Simulation summary

DFT-r2SCAN run on tetragonal Mn2BaAs2 [I4/mmm] finished: bulk modulus B = 50 GPa
DFT-r2SCAN run on Zr3SnB [Cmcm] finished: bulk modulus B = 121 GPa
DFT-r2SCAN run on trigonal Hf6ON2 [P-31m] finished: bulk modulus B = 189 GPa
DFT-r2SCAN run on orthorhombic Ga2Ag3Sc2 [Cmmm] finished: bulk modulus B = 87 GPa
DFT-r2SCAN run on orthorhombic GaZnY3 [Cmcm] finished: bulk modulus B = 60 GPa
DFT-r2SCAN run on tetragonal ZnRh2Y [P4/mmm] finished: bulk modulus B = 142 GPa
r2SCAN+rVV10 run on C12H16O2 [P-1] finished: bulk modulus B = 12 GPa
DFT-r2SCAN run on tetragonal Ir2MnMg [P4/mmm] finished: bulk modulus B = 191 GPa
DFT-r2SCAN run on monoclinic Ru5CoTa6 [C2/m] finished: bulk modulus B = 257 GPa
DFT-r2SCAN run on filled skutterudite Ru4LaSb12 finished: bulk modulus B = 104 GPa; vs experimental value: bulk modulus = 98 GPa
DFT-r2SCAN run on orthorhombic Ga9Ag2Mg3 [Immm] finished: bulk modulus B = 67 GPa
r2SCAN+U+rVV10 run on triclinic Ni(NO3)2·4H2O [P-1] finished: bulk modulus B = 32 GPa
DFT-r2SCAN run on monoclinic Zn4Y3Si2 [C2/m] finished: bulk modulus B = 84 GPa
r2SCAN+rVV10 run on rhombohedral La2CaN [R3m] finished: bulk modulus B = 38 GPa
DFT-r2SCAN run on orthorhombic Al2CuPd6 [Fmmm] finished: bulk modulus B = 172 GPa
DFT-r2SCAN run on cubic Ag2Li3Ge3 [Pn-3m] finished: bulk modulus B = 65 GPa
DFT-r2SCAN run on perovskite TcCaO3 finished: bulk modulus B = 190 GPa
r2SCAN+U run on orthorhombic Fe2Mg3O7 [Cmc2_1] finished: bulk modulus B = 160 GPa
r2SCAN+rVV10 run on trigonal In2Mg2SeS4 [P-3m1] finished: bulk modulus B = 43 GPa
DFT-r2SCAN run on trigonal InCuS2 [P3m1] finished: bulk modulus B = 68 GPa; vs experimental value: InCuS2 (chalcopyrite, I-42d): bulk modulus = 71.1 GPa
r2SCAN+U run on trigonal MnBa3Sb2O6 [P-3m1] finished: bulk modulus B = 77 GPa
DFT-r2SCAN run on ScGaO3 [R-3] finished: bulk modulus B = 209 GPa
r2SCAN+rVV10 run on triclinic C10H8CoN6O4S2 [P-1] finished: bulk modulus B = 20 GPa
DFT-r2SCAN run on orthorhombic Pt4La3Ge2Si2 [Immm] finished: bulk modulus B = 119 GPa